Experiment gives Be3Al2Si6O18 (P6/mcc) a formation enthalpy of -9007 kJ/mol (beryl, 298 K). When Be3Al2Si6O18 (P6/mcc) is calculated with B3LYP, the E_form is -3.1 eV/atom.
We ran DD-RSH-CAM with spin-orbit coupling on ZrSeS (P3m1) (on the r2SCAN+rVV10 structure) and found that its calculated smallest valence-to-conduction band separation at the same k-point is 2.02 eV.
We ran HSEsol on LaRh (Cmcm) and found that its mean atomic volume is 23 Å3/atom.
In the lab, Cr2GaC (P63/mmc) shows a bulk modulus of 188 GPa (MAX phase). When Cr2GaC (P63/mmc) is calculated with HSE06+D3, the B_0 is 125 GPa.
When C14 Os2Sc is calculated with MACE-MPA-0 (a learned potential that was trained on PBE), at its own relaxed structure and not DFT's, the mean atomic volume is 17 Å3/atom.
We ran MS2 on helvite (Mn4Be3Si3O12S) and found that its c33 is 169 GPa, its c44 is 52.9 GPa and its c66 is 52.9 GPa.
As measured, In(OH)3 (Im-3) has a band gap of 5.15 eV. When In(OH)3 (R-3) (on the r2SCAN structure) is calculated with G0W0 from PBE, the calculated smallest valence-to-conduction band separation at the same k-point is 5.40 eV.
We ran r²SCAN+U on orthorhombic TiYO3 (remark: with HSE06's ε∞) and found that its highest zone-center phonon frequency with LO-TO splitting is 698 cm^-1.
In experiments on VNa3B6O13 (P212121), a = 7.736, b = 10.188, c = 12.57 Å (273 K, diffraction, on the paper's own axes). We ran revTPSS on VNa3B6O13 (No. 19) and found that its a-axis length is 7.747 Å, its cell length b is 10.256 Å and its lattice parameter c is 12.733 Å.
Measurements on Sr (Fm-3m) find a C44 of 9.9 GPa (from measured phonon spectra). When Sr (Fm-3m) is calculated with MS2, the c33 is 16.1 GPa, the c44 is 11.4 GPa and the c66 is 11.4 GPa.
In experiments on LiIO3 (P63), the volume is 13.44 Å³/atom (diffraction). We ran RPBE on alpha-lithium iodate and found that its mean atomic volume is 16 Å3/atom.
When Ti5Ge3 (titanium germanide) (No. 193) is calculated with MS2, the magnetic moment per atom is 0.0 μB per atom.